* Heusler YCu2In [Fm-3m], (110) face, film thickness 9.2 Å: DFT-HSE06 calculated bandgap energy 0.0 eV
* Au8Ag3Al2 [Cmmm]: HSE12 calculated bandgap energy 0.0 eV
* Ti3Ir2NiGa2Si [Amm2]: DFT-PBEsol calculated bandgap energy 0.0 eV
* Ni6Cu5Al [Immm], (001) surface, 10.7 Å film: DFT-HSE06 calculated bandgap energy 0.0 eV
* CdHg2Te3 [I-4m2]: DFT (LDA) calculated bandgap energy 0.0 eV
* LuNiPb [P-62m]: DFT-HSE06 calculated bandgap energy 0.0 eV
* Pd3Zn2O8 [C2/m]: HISS calculated bandgap energy 3.5 eV
* ZrS2 [Fd-3m], (001) face, film thickness 10.3 Å: DFT-HSE06 calculated bandgap energy 1.5 eV [measured: bulk ZrS2 (1T octahedral layered, P-3m1): band gap = 1.68 eV]
* Ti2Rh4Ni2B [I4/mmm]: r2SCAN+rVV10 calculated bandgap energy 0.0 eV
* Fe3CoNi6 [P21/m], (010) surface, 4.0 Å film: DFT-HSE06 calculated bandgap energy 0.0 eV
* MnCo2Bi3S6 [C2/m]: HISS calculated bandgap energy 0.0 eV
* Sc2PtRh7In6 [Pm]: DFT-HSE06 calculated bandgap energy 0.0 eV
* NaSrAs [F-43m], (110) face, film thickness 10.1 Å: optB88-vdW calculated bandgap energy 0.8 eV
* Al2Se3 [P3m1]: sX-LDA calculated bandgap energy 1.8 eV [measured: Al2Se3 (defect wurtzite, P63mc): band gap = 3.1 eV (300 K)]
* ZrICl [C2/m], atomically thin sheet, layer count 2: HSE06+D3 calculated bandgap energy 1.2 eV
* Rb5Au3O2 [Pbam], (100) face, film thickness 7.3 Å: HISS calculated bandgap energy 2.3 eV